revPBE gives natisite-type GeLi₂O₅Ti a formation energy of -2.20 eV/atom.

Experiment gives O4WZn (P2/c) a formation enthalpy of -293 kcal/mol (298 K). PBE+D3 gives sanmartinite (O₄WZn) a formation energy of -1.94 eV/atom.

Measurements on PtY (Pnma) find a formation enthalpy of -208 kJ/mol (powder, direct synthesis calorimetry at 1473 K). r²SCAN+D4 gives FeB-type PtY a formation energy of -1.34 eV/atom.

As measured, O3Pb2 (P21/c) has a formation enthalpy of -491.7 kJ/mol (298 K). HSEsol predicts that monoclinic O₃Pb₂ [#14] has a formation energy of -0.94 eV/atom.

RPA predicts that Heusler Pd2HfAl [Fm-3m] (on the r2SCAN structure) has a formation energy of -0.82 eV/atom.

r²SCAN predicts that monoclinic Cu₂O₂Pb [#15] has a formation energy of -0.78 eV/atom.

Experimentally, Pt3Y (Pm-3m) has a formation enthalpy of -347.6 kJ/mol (direct synthesis calorimetry). PBE gives L12 Pt₃Y a formation energy of -0.99 eV/atom.

In experiments on B2Ti (P6/mmm), the formation enthalpy is -323.8 kJ/mol (298 K). r²SCAN gives hexagonal B₂Ti a formation energy of -1.12 eV/atom.

In the lab, AlCo (Pm-3m) shows a formation enthalpy of -0.56 eV/atom. r²SCAN0 predicts that B2 AlCo has a formation energy of -0.56 eV/atom.

optB86b-vdW predicts that tetragonal Ge₂Na₂Se₆Zn [#140] has a formation energy of -0.61 eV/atom.

PBEsol predicts that tetragonal AuBr₃Cs perovskite [#139] has a formation energy of -0.89 eV/atom.

In the lab, RhSb3 (Im-3) shows a formation enthalpy of -140 kJ/mol (give or take 0.022, by direct synthesis calorimetry). HSE06 gives cubic RhSb₃ [#204] a formation energy of -0.55 eV/atom.

optB86b-vdW gives L12 ZrRh3 [Pm-3m] a formation energy of -0.71 eV/atom.

As measured, GdRu2 (P63/mmc) has a formation enthalpy of -65.1 kJ/mol (powder, direct synthesis calorimetry). PET-OMATPES (a learned potential that was trained on r²SCAN), at its own relaxed structure and not DFT's predicts that hexagonal GdRu₂ [#194] has a formation energy of -0.28 eV/atom.

As measured, CrO4Pb (P21/c) has a formation enthalpy of -930.9 kJ/mol, or -1.608 eV/atom (298.15 K). r²SCAN+rVV10 gives monazite-type CrO₄Pb a formation energy of -1.80 eV/atom.

SCAN gives tetragonal CuLaOS [#129] a formation energy of -2.29 eV/atom.

B3LYP gives sodium beta-alumina (Al₁₁NaO₁₇) a formation energy of -3.32 eV/atom.

B3LYP gives KIn(TeO3)2 [Pnma] a formation energy of -1.39 eV/atom.

rev-vdW-DF2 predicts that monoclinic Cu₃KS₂ [#12] has a formation energy of -0.52 eV/atom.

As measured, NbBr5 (monoclinic) has a formation enthalpy of -556 kJ/mol (298 K). SCAN predicts that NbBr5 [P-1] has a formation energy of -0.99 eV/atom.

As measured, Cl4Ta (C2/m) has a formation enthalpy of -705 kJ/mol, or -1.461 eV/atom (monoclinic, 298 K). r²SCAN+D4 predicts that monoclinic Cl₄Ta [#12] has a formation energy of -1.62 eV/atom.

Experiment gives PbSe (Fm-3m) a formation enthalpy of -0.5338 eV/atom (cubic). PET-OMat (a learned potential that was trained on PBE), at its own relaxed structure and not DFT's predicts that rock salt PbSe [#225] has a formation energy of -0.57 eV/atom.

Experimentally, CTa (Fm-3m) has a formation enthalpy of -146.5 kJ/mol (298 K). rVV10 gives B1 CTa a formation energy of -0.50 eV/atom.

r²SCAN+rVV10 predicts that triclinic O₁₁Pb₂Se₂V₂ [#2] has a formation energy of -1.74 eV/atom.